GaAl2BAs4 in Pmm2, neutral B vacancy, 64-atom cell
functional: r²SCAN
mean radial shift ⟨Δr⟩ of the defect's first neighbours (negative if inward): 0.083 Å
max. displacement of host atoms: 0.264 Å

(001) Ti2Ta2C3 surface in C2/m, 10.4 Å thick layer
functional: GGA-PBEsol
surface energy: 2.48 J/m^2

In4P2AsSb in P-4m2, Te substitutional on Sb (TeSb), 1 out of 4
functional: r²SCAN
lattice constant a: 4.341 Å
c: 12.29 Å
average bond length at the dopant site (4 nearest neighbors): 2.894 Å
volumetric strain based on volume per atom: 1.136 %

lambda-manganese dioxide
functional: r²SCAN+rVV10
remark: not the ground state
magnetic moment per atom: 1.00 μB per atom

VSe2 (vanadium diselenide) in P-6m2
functional: DFT-LDA
magnetic moment per atom: 0.22 μB per atom

SrZrO3 (strontium zirconate) in Pmc2_1
functional: r²SCAN
atomic volume: 14.0 A^3/atom
experimental value: SrZrO3 (Pnma): volume 13.79 Å³/atom (diffraction)

(11-20) Ta2NbVN4 surface in P-6m2, 7.2 Å thick layer
functional: MS-B86bl
remark: doubtful
maximum local spin moment: 1.429 μ_B

CuTaVO6 in P1
functional: HSE
remark: not the ground state
magnetic moment per atom: 0.11 μB per atom

Ta2Mo in P-3m1, neutral C interstitial, 36-atom cell
functional: TASK
density of states N(E) averaged over approximately EF ± 0.4 eV: 0.788 states/eV per atom

La2PdZn4Ga3 in P-4m2, neutral Pd-on-Zn antisite (PdZn) (site 3 of 3), 30-atom cell, μi = μi(pure element)
functional: GGA-PBEsol
formation energy: -0.35 eV

(100) MgGaAs surface in C2, 3.7 Å thick layer
functional: HSE12s
electron affinity: 4.34 eV

(110) PtCu2 surface in I4_1/amd, 7.8 Å thick layer
functional: r²SCAN
surface energy: 1.98 J/m^2